pyrite-type NiS2 [Pa-3] by revPBE+D3 (remark: D3 may have made this false) → C33 190 GPa, C44 62.0 GPa, C66 62.0 GPa
α-NiS [P63/mmc] by vdW-DF3-opt2 → C33 220 GPa, C44 9.5 GPa, C66 19.5 GPa
rock-salt BaO [Fm-3m] by r2SCAN+D3 → C33 138 GPa, C44 34.1 GPa, C66 34.1 GPa; vs measured: C44 = 34 GPa (single crystal, single-crystal ultrasonics)
colquiriite LiCAF by HSEsol → C33 114 GPa, C44 53.8 GPa, C66 39.5 GPa
Lu2O3 [Ia-3] by HSEsol → C33 256 GPa, C44 86.5 GPa, C66 86.5 GPa
alpha-tin selenide by SCAN → C33 30.6 GPa, C44 29.2 GPa, C66 14.5 GPa
Ca2N [R-3m] by r2SCAN0 → C33 59.0 GPa, C44 3.0 GPa, C66 39.9 GPa
cubic SrF2 [Fm-3m] by rVV10 → C33 123 GPa, C44 30.9 GPa, C66 30.9 GPa; vs measured: C44 = 31.8 GPa (single crystal)
cubic zirconium dodecaboride [Fm-3m, cubic] by optB88-vdW → C33 436 GPa, C44 250 GPa, C66 250 GPa; vs measured: C44 = 265 GPa (low-temperature measurement)
cubic sodium sulfide by revPBE → C33 50.2 GPa, C44 16.1 GPa, C66 16.1 GPa; vs measured: C44 = 21.3 GPa (antifluorite)
CeAl2 [Fd-3m] by optB86b-vdW → C33 160 GPa, C44 41.0 GPa, C66 41.0 GPa
grossular (Al2Ca3O12Si3) by revTPSS → C33 306 GPa, C44 97.1 GPa, C66 97.1 GPa; vs measured: C44 = 104.6 GPa (grossular, garnet, single crystal, 298 K, 99 mol% grossular)
half-Heusler BiLaPd by PBEsol → C33 142 GPa, C44 31.0 GPa, C66 31.0 GPa
Si2ON2 [Cmc21] by RPBE → C33 311 GPa, C44 130 GPa, C66 73.2 GPa
hcp Re [P63/mmc] by PBE+D3 → C33 708 GPa, C44 165 GPa, C66 182 GPa; vs measured: C33 = 682.82 GPa (hcp, single crystal, 298 K, adiabatic), C44 = 168.5 GPa (hexagonal, single crystal, 293 K, ultrasonic), C66 = 171.4 GPa (hexagonal, single crystal, 298 K)
scheelite-type calcium molybdate [I41/a, tetragonal] by BEEF-vdW → C33 103 GPa, C44 30.2 GPa, C66 36.6 GPa; vs measured: C33 = 126.5 GPa (single crystal), C44 = 36.9 GPa (tetragonal 4/m, single crystal), C66 = 46.1 GPa (single crystal, 293 K)
Cr3Si [Pm-3n] by BEEF-vdW → C33 484 GPa, C44 142 GPa, C66 142 GPa; vs measured: C44 = 129 GPa
orthorhombic titanium(III) oxychloride [Pmmn, orthorhombic] by PBEsol → C33 4.8 GPa, C44 2.0 GPa, C66 42.4 GPa
face-centered cubic iridium by rev-vdW-DF2 → C33 606 GPa, C44 265 GPa, C66 265 GPa; vs measured: C44 = 256 GPa (fcc, 298 K)
hcp chromium monohydride by optB88-vdW → C33 456 GPa, C44 180 GPa, C66 127 GPa
rhombohedral Sb [R-3m] by r2SCANh → C33 31.0 GPa, C44 31.1 GPa, C66 36.1 GPa; vs measured: C33 = 44.6 GPa (single crystal, 298 K), C44 = 39.3 GPa (single crystal, 295 K), C66 = 34.2 GPa (single crystal, ultrasonic pulse echo)
orthorhombic dicalcium cuprate [Immm, orthorhombic] by rev-vdW-DF2 → C33 268 GPa, C44 104 GPa, C66 39.3 GPa
211 MAX phase vanadium aluminum carbide by HSEsol → C33 364 GPa, C44 170 GPa, C66 145 GPa
delta-dinickel silicide by AM05 → C33 367 GPa, C44 67.9 GPa, C66 76.7 GPa
tetragonal lutetium nickel borocarbide [I4/mmm, tetragonal] by PBE+D3 → C33 325 GPa, C44 58.6 GPa, C66 154 GPa; vs measured: C33 = 306.8 GPa (77 K, ultrasonic phase method), C44 = 59.7 GPa (77 K, ultrasonic phase method), C66 = 157.1 GPa (77 K, ultrasonic phase method)
alpha-Fe2O3 [R-3c] by revPBE → C33 250 GPa, C44 55.4 GPa, C66 70.2 GPa; vs measured: C33 = 299.2 GPa (single crystal, 298 K, ultrasonic), C44 = 85.69 GPa (hematite, single crystal, 298 K), C66 = 93.5 GPa (hematite, single crystal)
Zr2InC MAX phase [P63/mmc] by B3LYP → C33 218 GPa, C44 69.5 GPa, C66 93.1 GPa
cubic hafnium(IV) nitride by BEEF-vdW → C33 383 GPa, C44 105 GPa, C66 105 GPa
orthorhombic CsPbBr3 [Pnma] by PBE0 → C33 21.5 GPa, C44 5.4 GPa, C66 6.5 GPa
B1 hafnium nitride by B3LYP → C33 566 GPa, C44 120 GPa, C66 120 GPa; vs measured: C44 = 150 GPa (295 K, neutron scattering)
face-centered cubic rhodium by revPBE → C33 392 GPa, C44 176 GPa, C66 176 GPa; vs measured: C44 = 184 GPa (single crystal)
half-Heusler ZrNiSn [F-43m] by PBEsol → C33 259 GPa, C44 72.4 GPa, C66 72.4 GPa